Calculated properties

crystal	space group	system	method	remark	result	experimental value
LiPdGa2	Pm-3m	-	SCAN	doubtful: it includes the strain energy of another functional's geometry	relative energy E_rel (reference: Fm-3m ordering) 91.56 meV per atom	-
Al3P2As	Imm2, no. 44	[001] axis strained uniaxially by -1.5%	PBEsol	-	cell length a 3.938 Å; b lattice parameter 11.81 Å; unit-cell edge length c 5.455 Å; D_calc 2.851 g/cm3; average distance from each atom to its closest neighbor 2.378 Å; d_min(P–first shell) 2.366 Å	-
Ti5SnN6	C2/m, no. 12	+1.5% (001) biaxial strain	PET-MAD-S 1.6 (machine-learned potential)	-	E_strained − E_unstrained 7.065 meV per atom; avg. in-plane stress (+ = tension) 7.291 GPa	-
ordered AlAs0.5Sb0.5	P4/mmm, no. 123	keeping the Al2PSb lattice	r2SCAN	-	bulk modulus B_0 93 GPa	-
CdSb2	Pna21	-	PET-MAD-S 1.6 (machine-learned potential)	-	bulk modulus B_0 38 GPa	-
ordered GeS0.5Se0.5	Pmn21, no. 31	+1.6% (010) biaxial strain	LDA	doubtful	m_e* 0.27 m_e	-
GaB5P3As3	P3m1	-	r2SCAN	-	formation energy per atom -0.15 eV atom⁻¹	-
Li2Zn2AlSb	R3m, no. 160	-	LDA	-	average DOS within approximately ±0.2 eV of the Fermi level 0.263 states/eV per atom	-
MgHg2ZnSe4	Pmm2	-	HSE06@PBE	-	calculated band gap 0.98 eV	-
ordered Al0.75In0.25P	P-43m, no. 215	-	SevenNet-l3i5 (machine-learned potential)	-	average volume per atom 22.1 A^3/atom	-
CuIn2Sn2	C2/c, no. 15	-1% (100) biaxial strain	SevenNet-l3i5 (machine-learned potential)	-	E_strained − E_unstrained 0.746 meV per atom; avg. in-plane stress (+ = tension) -0.490 GPa	-
ZnBe2N2	P-3m1, no. 164	-	GW (G0W0 from LDA)	-	calculated band gap 4.78 eV	-
zircon-type ThGeO4	-	[100] axis strained uniaxially by -3%	r2SCAN	-	static dielectric constant ε_0 13.5	-
LiH	Fm-3m	-3.6% biaxial strain in the (111) plane	MACE-MPA-0 (machine-learned potential)	-	average volume per atom 7.5 A^3/atom	unstrained LiH (Fm-3m): volume = 8.16 Å³/atom (diffraction)
In2AsSb	P3m1	at 3 GPa	optB88-vdW	-	average volume per atom 31.4 A^3/atom	-
Ta4NbMo3C4	Pm, no. 6	-	r2SCAN	-	formation energy per atom -0.49 eV atom⁻¹	-